{"compound": "skippenite (Bi2Se2Te)", "system": "+0.75% biaxial strain in the (0001) plane", "method": "r²SCAN+D3(BJ)", "remark": "without LO-TO splitting", "highest phonon wavenumber at q = 0 (without LO–TO splitting) [cm⁻¹]": 169, "experiment": "unstrained Bi2Se2Te (rhombohedral tetradymite-type, R-3m): highest zone-centre phonon 159 cm⁻¹ (300 K, polarised micro-Raman)"}
{"compound": "Hg2SnPbP4", "space_group": "I-4", "method": "N12", "ΔH_f [eV atom⁻¹]": 0.1}
{"compound": "Ag2ZrCl6", "space_group": "R-3", "method": "AM05", "ΔH_f [eV atom⁻¹]": -1.1}
{"compound": "SrCaCl2Br2", "space_group": "P-1", "method": "OFR2", "ΔH_mix relative to SrClBr (P21/m) and CaClBr (P21/m) [meV/atom]": 3.853}
{"compound": "Ti2Ga", "space_group": "P-62m", "method": "PBEsol", "ΔH_f [eV atom⁻¹]": -0.3, "experiment": "Ti2Ga (P63/mmc): formation enthalpy -117 kJ/mol, or -0.404 eV per atom (give or take 0.015, by high-temperature direct synthesis calorimetry)"}
{"compound": "NbNi5", "space_group": "P-62m", "method": "r²SCAN", "atomic volume [Å3/atom]": 12}
{"compound": "SnMgSe2", "space_group": "P63mc", "method": "HSE06", "calculated E_gap [eV]": 1.5}
{"compound": "K2Ag2ThS4", "space_group": "C2/m", "method": "r²SCAN", "remark": "without LO-TO splitting", "highest phonon wavenumber at q = 0 (without LO–TO splitting) [cm⁻¹]": 284}
{"compound": "CdPd5As", "space_group": "P4/mmm", "method": "HSE06", "lowest optical-branch frequency at the BZ center (negative for an imaginary mode) [cm⁻¹]": 81.90}
{"compound": "Ru7Rh2", "space_group": "P-31m", "method": "MACE-MPA-0 (machine-learned potential)", "atomic volume [Å3/atom]": 14}
{"compound": "Ta5Pd2", "space_group": "I4/mmm", "system": "+2.4% biaxial strain in the (001) plane, other dimensions held", "method": "PBEsol", "remark": "without LO-TO splitting", "highest phonon wavenumber at q = 0 (without LO–TO splitting) [cm⁻¹]": 174}
{"compound": "LaAuMgSb2", "space_group": "P3m1", "method": "PBEsol", "remark": "without LO-TO splitting", "highest phonon wavenumber at q = 0 (without LO–TO splitting) [cm⁻¹]": 253}
{"compound": "2H-GaP", "system": "+1.5% biaxial strain in the (11-20) plane", "method": "HSE06", "calculated E_g^dir [eV]": 2.151, "experiment": "GaP (P63mc): band gap 2.19 eV (nanostructure, film, 10 K, photoluminescence excitation)"}
{"compound": "La2OTe2", "space_group": "Ibam", "method": "r²SCAN+D3(BJ)-ATM", "electron band mass [m₀]": 0.38}
{"compound": "TaNbCo4B4", "space_group": "Cmmm", "method": "PET-OMat-S (machine-learned potential)", "atomic volume [Å3/atom]": 10}
{"compound": "Ta3Cu", "space_group": "Pm-3n", "method": "EAM (force field)", "polycrystalline longitudinal sound velocity [km/s]": 3.408, "shear sound speed (polycrystalline) [km/s]": 1.543, "Debye temperature Θ_D from the average sound velocity [K]": 201.8}
{"compound": "Ag2Rh5", "space_group": "I4/mmm", "method": "HSE06", "atomic volume [Å3/atom]": 15}
{"compound": "In5PSb4", "space_group": "I-4", "method": "AM05", "ΔH_f [eV atom⁻¹]": -0.1}
{"compound": "BiSAt", "space_group": "P21/m", "method": "BEEF-vdW", "remark": "without LO-TO splitting", "highest phonon wavenumber at q = 0 (without LO–TO splitting) [cm⁻¹]": 238}
{"compound": "Cd4S2SeTe", "space_group": "I-4", "method": "PBEsol", "Debye temperature Θ_D from the average sound velocity [K]": 190.6}
{"compound": "BaCa3Ge8", "space_group": "R32", "system": "-3% uniaxial strain along [0001]", "method": "HISS", "atomic volume [Å3/atom]": 24}
{"compound": "PdCu5", "space_group": "P-62m", "system": "on the lattice of PdZn5", "method": "LDA", "density of states within about 0.2 eV of the Fermi energy [states/eV per atom]": 0.370}
{"compound": "LiAgPbF6", "space_group": "P312", "method": "HSE06", "ΔH_f [eV atom⁻¹]": -2.0}
{"compound": "KZn2BSe3Cl2", "space_group": "R32", "method": "LDA", "remark": "without LO-TO splitting", "highest phonon wavenumber at q = 0 (without LO–TO splitting) [cm⁻¹]": 763}
{"compound": "zinc-blende SnC", "method": "MS0", "enthalpy of mixing ΔH_mix with respect to pure Fd-3m carbon and Fd-3m tin [meV/atom]": 839.9}
{"compound": "AgZnSO4F", "space_group": "C2/c", "method": "HSE06", "lowest optical-branch frequency at the BZ center (negative for an imaginary mode) [cm⁻¹]": 18.92}
{"compound": "Au3In", "space_group": "Pmmn", "method": "r²SCAN", "lowest optical-branch frequency at the BZ center (negative for an imaginary mode) [cm⁻¹]": 40.46}
{"compound": "Co2NiCdN", "space_group": "P4/mmm", "method": "PBEsol", "magnetic moment [μB per atom]": 0.4}
{"compound": "FeB-type TiSi", "space_group": "Pnma", "system": "+1.6% biaxial strain in the (100) plane, other dimensions held", "method": "SCAN", "density of states within about 0.2 eV of the Fermi energy [states/eV per atom]": 0.287, "elastic strain energy [meV/atom]": 8.171, "average in-plane stress (tensile positive) [GPa]": 5.978}
{"compound": "In5PAs2Sb2", "space_group": "C2/m", "system": "+6.75% shear strain between [001] and [010]", "method": "r²SCAN+SOC", "density of states within about 0.2 eV of the Fermi energy [states/eV per atom]": 0.444}
{"compound": "HgCd4STe4", "space_group": "R3m", "system": "+1.6% biaxial strain in the (0001) plane", "method": "r²SCAN", "a [Å]": 4.620, "lattice constant c [Å]": 54.92, "density ρ [g cm⁻³]": 5.853, "mean nearest-neighbor separation [Å]": 2.766, "min. Hg–1NN distance [Å]": 2.835, "largest Hg–ligand distance in the first coordination shell [Å]": 2.840}
{"compound": "Ta2AlSn3", "space_group": "Fmm2", "method": "r²SCAN", "density of states within about 0.4 eV of the Fermi energy [states/eV per atom]": 0.472, "highest Γ-point phonon frequency of the simulation cell [cm⁻¹]": 302.6}